First-principles data

We ran DFT-HSE06 on intermetallic Sc2PdAg in Fm-3m and found that its lowest optical phonon at the zone centre (negative if imaginary) is 62.73 cm⁻¹.

When cesium palladium hydride (Cs2PdH4) in P4_2/mnm (+2.4% uniaxial strain along [001]) is calculated with PET-OMAD-S (machine-learned potential), the energy relative to the unstrained cell is 0.624 meV/atom and the uniaxial stress, positive in tension is 0.268 GPa.

When SrYScTe4 in P2/m (+2.4% biaxial strain in the (001) plane) is calculated with DFT-PBEsol (remark: without LO-TO splitting), the highest zone-center phonon frequency is 211 cm⁻¹.

When Cd5OSe4 in I-4m2 is calculated with DFT-PBEsol (remark: without LO-TO splitting), the highest zone-center phonon frequency is 340 cm⁻¹.

When CsFr2I3Cl6 in C2/m is calculated with DFT-r2SCAN, the static dielectric constant is 7.

When TiSr2GeO6 in Fm-3m is calculated with DFT-r2SCAN, the formation energy is -3.0 eV per atom.

When intermetallic SrAu4In in F-43m is calculated with PET-OMat-S (machine-learned potential), the bulk modulus is 79 GPa.

We ran SCAN on intermetallic HfZn3 in Pm-3m and found that its volume is 16 Å³ per atom.

When cesium potassium bismuth oxide (CsKBi2O5) in P1 is calculated with DFT-PBEsol (remark: doubtful), the hole mass (harmonic mean over directions) is 1.343 m_e.

We ran DFT-r2SCAN on LaAuGa in Imm2 and found that its density of states within about 0.4 eV of the Fermi level is 0.449 states/eV per atom, its Drude plasma energy (mean over directions) is 2.944 eV and its resistivity times mean free path, ρλ (mean over directions) is 27.78 10⁻¹⁶ Ω m².

When intermetallic CaYIr4 in F-43m (+3% biaxial strain in the (001) plane, other dimensions held) is calculated with HISS, the calculated band gap is 0.0 eV.

We ran DFT-HSE06 on GaAlSrPo4 in I222 (remark: without LO-TO splitting) and found that its highest zone-center phonon frequency is 293 cm⁻¹.

We ran DFT-HSE06 on PtRh2Zn in Cmmm and found that its calculated band gap is 0.0 eV.

When Li2ScGaSe4 in I-4 is calculated with r2SCAN+D3(BJ)-ATM, the formation energy is -1.3 eV per atom.

We ran HSEsol on Ga6InAs5Sb2 in Imm2 (at 1.5 GPa) and found that its calculated band gap is 0.6 eV.

We ran DFT-PBEsol on BiGa2AsO8 in Cmmm and found that its lowest optical phonon at the zone centre (negative if imaginary) is 97.87 cm⁻¹.

When wurtzite CdSe in P63mc (+2.25% shear strain between [1-100] and [0001]) is calculated with DFT-r2SCAN (remark: without LO-TO splitting), the highest zone-center phonon frequency is 184 cm⁻¹.

When Y3Lu5O4 in C2 is calculated with DFT-r2SCAN, the formation energy is -2.0 eV per atom.

We ran DFT (LDA) on Al3InAs2Sb2 in R3m (at 6 GPa) and found that its calculated smallest direct gap is 0.805 eV.

We ran r2SCAN+rVV10 on HgGeS in P3m1 (+1.2% biaxial strain in the (0001) plane) and found that its lattice constant a is 3.479 Å, its lattice constant c is 7.236 Å, its density is 6.682 g/cm³, its mean distance to the nearest neighbour is 2.770 Å, its shortest distance from Ge to its first shell of neighbours is 2.415 Å and its longest distance from Ge to its first shell of neighbours is 2.415 Å.

We ran DFT-HSE06 on rock-salt thallous bromide in Fm-3m and found that its calculated smallest direct gap is 3.008 eV. As measured, TlBr (Pm-3m) has a smallest direct gap of 3.05 eV (optical).

When YCuGe in P63mc is calculated with DFT-HSE06, the formation energy is -0.8 eV per atom.

We ran PET-OMat-S (machine-learned potential) on Hf3Cu in P4/mmm (remark: without LO-TO splitting) and found that its highest zone-center phonon frequency is 150 cm⁻¹.

We ran SevenNet-0 (machine-learned potential) on zirconium hafnium niobium nitride (ZrHf2NbN4) in P4/mmm and found that its formation energy is -1.6 eV per atom.

We ran DFT-r2SCAN on hexagonal Ge2Bi2Te5 in P-3m1 (remark: doubtful: it includes the strain energy of another functional's geometry) and found that its formation energy is -0.1 eV per atom. When it is measured, the formation enthalpy is -210 kJ/mol (powder, 298 K, EMF of concentration cells).

When ZnHg2SSe2 in Cmc21 is calculated with Stillinger-Weber (force field), the lowest optical phonon at the zone centre (negative if imaginary) is 54.62 cm⁻¹.

We ran DFT-HSE06 on intermetallic LaCoAl5 in P4/mmm and found that its density of states within about 0.2 eV of the Fermi level is 0.214 states/eV per atom, its shear modulus (Hill average) is 70.56 GPa, its Young's modulus (Hill average) is 167.9 GPa, its elastic constant C11 is 192.9 GPa, its elastic constant C12 is 43.82 GPa and its elastic constant C13 is 34.39 GPa.

When Mg4HgO5 in I4/m is calculated with DFT-HSE06, the lowest optical phonon at the zone centre (negative if imaginary) is 99.13 cm⁻¹.

We ran PBE0 on SnLi2GeSe3S in Cm (+1.6% biaxial strain in the (100) plane, other dimensions held) and found that its calculated smallest direct gap is 3.007 eV.

We ran DFT-r2SCAN on intermetallic MnZn12 in Im-3 (remark: doubtful) and found that its lowest optical phonon at the zone centre (negative if imaginary) is 51.42 cm⁻¹.

We ran HISS on Al4Ga2N3As3 in Cm (remark: doubtful) and found that its calculated band gap is 0.5 eV.

We ran SevenNet-l3i5 (machine-learned potential) on intermetallic CrIr3 in Pm-3m and found that its volume is 14 Å³ per atom.